Computed values

At the a learned potential, on a structure that the potential relaxed and DFT didn't level, Ni5Be4B2 in Immm shows a MLIP-relaxed volume (no DFT relaxation) of 8.69 Å3/atom, a ΔEf with both energy and relaxation from an ML potential instead of DFT of -0.216 eV atom⁻¹ and a ML-potential decomposition energy (negative if stable, structure relaxed by the potential and not by DFT) of 169 meV/atom.
According to HSE06, copper indium disulfide in No. 33 has a volume per atom of 21.6 Å3/atom. When CuInS2 (I-42d) is measured, the volume is 21.04 Å³/atom (diffraction).
At the r²SCAN level, TiPt2Cd in No. 139 shows an elastic shear modulus of 70 GPa and a Young's modulus of 188 GPa.
At the r²SCAN+rVV10 level, Ra3SnO in No. 221 shows an elastic shear modulus of 26 GPa and a Young's modulus of 63 GPa.
At the HSE06 level, Tl2WO6 in No. 19 shows a theoretical Eg^dir of 2.63 eV, a D_calc of 9.44 g/cc and an energy relative to competing phases of 32 meV/atom.
According to PBEsol, the (20-21) facet of PbSiC2 in No. 156 (remark: may be polar) has a surface formation energy of 0.63 J/m2.
At the r²SCAN+rVV10 level, the (310) facet of MgZn2TeSe2 in No. 36 shows a surface formation energy of 0.48 J/m2.
At the r²SCAN level, Sc4Hf2C4IBr in Pmma shows a D_calc of 6.88 g/cc, an energy relative to competing phases of 26 meV/atom, an E_coh of 6.21 eV atom⁻¹ and a DOS(EF) of 0.24 per eV per atom.